Simulation summary

Compound; Symmetry; System; expt.; Method; Remark; Result
B3 ZnO; -; -; ZnO (P63mc): formation enthalpy = -83.17 kcal/mol (powder, 298 K, inactive, BET 0.5 m2/g); GGA-PBEsol; -; E_form -1.48 eV per atom
tetragonal zircon BiVO4; I4_1/amd; (110) surface plane, 10.3 Å thin film; -; PW91; doubtful: it includes the strain energy of another functional's geometry; specific surface energy 0.50 J/m2
orthorhombic Ga2AlAsSb2; Imm2; (100) surface plane, 4.3 Å thin film; -; HSE06@PBE; -; ionisation energy 5.24 eV
NiPd; P-3m1; (10-10) surface, 4.7 Å film; -; GGA-PBE; -; calculated E_g 0.00 eV
ZrHfO4; P-4m2; neutral Hf-on-Zr antisite, under +1% of biaxial strain in the (001) plane, 24-atom cell; -; GGA-PBEsol; -; "average outward relaxation of the first-neighbor shell around the defect -0.020 Å; maximum host-atom displacement 0.020 Å"
tetragonal ordered In0.5Ga0.25Al0.25N; I-4; neutral antisite Al on the In sublattice (site 1 of 2), 32-atom supercell, elemental reference states; -; PET-MAD-S 1.6 (machine-learned potential); -; E_form -2.54 eV
trigonal ordered GaTe0.25Se0.5S0.25; P3m1; Sb substitutional on Te, on 1 of 4 sublattice sites; -; PBE+D3(BJ); -; "cell parameter a 3.787 Å; unit cell dimension c 16.05 Å; average bond length at the dopant site (3 nearest neighbors) 2.651 Å; ΔV_atom/V_atom -0.764 %"
ordered GeS0.5Se0.5; -; sheet; -; HSE03; -; "calculated largest gap near E_F 1.297 eV; calculated HOMO-LUMO gap 1.297 eV"
ordered PtSe0.25S1.75; -; neutral Pt-site vacancy (next to 6 S) in a sheet, calculated in a cell of 36 atoms; -; HSE; doubtful; ionisation energy 6.58 eV
fcc Cu; -; (110) surface plane, 3.8 Å thin film; work function = 4.7 eV (fcc, (110) face); GGA-PBE; -; WF 4.35 eV
orthorhombic Si2CGe; Pmc2_1; -; -; GGA-PBEsol; -; density of states within about 0.4 eV of the Fermi energy 0.105 states/eV per atom
Sc2VN3; -; (10-10) film, film thickness ~8 Å, {211}-oriented with respect to the parent cubic axes; -; GGA-PBE; -; WF 2.96 eV
monoclinic HfZr4C2N3; Cm; -; -; r²SCAN; -; density of states within about 0.4 eV of the Fermi energy 0.235 states/eV per atom
tetragonal FeGa3; P4_2/mnm; (001) surface plane, 9.8 Å thin film; -; GGA-PBE; doubtful; "mean distance to the closest neighbouring atom 2.418 Å; z_max − z_min of the slab's atomic positions 9.681 Å; min. internuclear distance 2.334 Å"
4H-SiC; -; -; SiC (R3m): volume = 10.36 Å³/atom (diffraction); r²SCAN; -; cell volume per atom 10.3 Å³ per atom
NbMoS4; -; sheet; -; r2SCAN+rVV10; -; WF 6.18 eV
zinc-blende Si0.5Ge0.5; F-43m; (110) surface plane, H-passivated thin film, t = 7.9 Å; -; GGA-PBE; -; electron affinity 3.33 eV
monoclinic WAs2; C2/m; (100) surface plane, 12.0 Å thin film; -; WC; -; calculated E_g 0.00 eV
orthorhombic RuIrNiCu; Pmm2; -; -; LDA; -; "density of states within about 0.2 eV of the Fermi energy 1.003 states/eV per atom; mean Fermi velocity ⟨v_F⟩ 3.039 10⁵ m/s"
M'-YTaO4; P2/c; (010) surface plane, 5.5 Å thin film; YTaO4 (P2/c): optical gap = 5.1 eV (at an unstated temperature, from absorption and luminescence, on a powder); PBE0@PBE; -; calculated E_g 7.32 eV
cubic K2WBr6; Fm-3m; -; K2WBr6 (phase not stated): formation enthalpy = -1085 kJ/mol (single crystal, 298 K); r²SCAN; -; E_form -1.27 eV per atom
rock-salt HfC; -; (001) surface plane, 9.3 Å thin film; HfC (Fm-3m): work function = 4 eV; GGA-PBE; -; WF 3.98 eV
CdCoC2O6; R-3; -; -; PET-OMat-S (machine-learned potential); -; "VRH shear modulus G 41.87 GPa; modulus of elasticity (Hill average) 110.5 GPa; highest Gamma-point phonon wavenumber of the calculated cell 1364 1/cm; ΔE_mix vs. R-3c CdCO3 and R-3c CoCO3 -1.823 meV atom⁻¹; Poisson's ratio ν_H in the Hill approximation 0.320; speed of sound (longitudinal, polycrystalline) 5.943 km s⁻¹"
tetragonal ordered PbS0.5Se0.5; P4/mmm; (110) surface plane, 6.0 Å thin film; -; GGA-PBEsol; -; specific surface energy 0.18 J/m2
monoclinic HfNbTe4; P2/m; -; -; LDA; -; density of states within about 0.4 eV of the Fermi energy 0.562 states/eV per atom
monoclinic ordered HfSn0.5Si0.5O4; Pm; -; -; MACE-MPA-0+D3(BJ) (machine-learned potential); -; E_form -2.98 eV per atom
tetragonal WSi2; -; (100) surface plane, 8.1 Å thin film; WSi2 (I4/mmm): work function = 4.62 eV; GGA-PBE; -; WF 4.98 eV
orthorhombic InSb; Cmcm; neutral Sb-site vacancy (next to 6 In), calculated in a cell of 24 atoms; -; GGA-PBE; -; density of states within about 0.4 eV of the Fermi energy 0.443 states/eV per atom
tetragonal Ba2CaPbO; P4/mmm; -; -; revPBE+D3(BJ); -; "density of states within about 0.4 eV of the Fermi energy 0.227 states/eV per atom; VRH shear modulus G 27.99 GPa; modulus of elasticity (Hill average) 67.91 GPa; highest Gamma-point phonon wavenumber of the calculated cell 271.9 1/cm"
orthorhombic ordered K0.5Rb1.5NiO2; Amm2; -; -; GGA-PBE; -; E_form -1.14 eV per atom
orthorhombic IrNiGeSi; Pmm2; (110) surface plane, 4.5 Å thin film; -; r²SCAN; -; density of states within about 0.2 eV of the Fermi energy 0.581 states/eV per atom
MnCoPtNi; -; (110) film, about 8 Å thick (on the ordered crystal's own axes); -; GGA-PBEsol; -; "cell parameter a 4.451 Å; lattice parameter b 5.184 Å; mean distance to the closest neighbouring atom 2.462 Å; thickness excluding van der Waals radii 6.671 Å"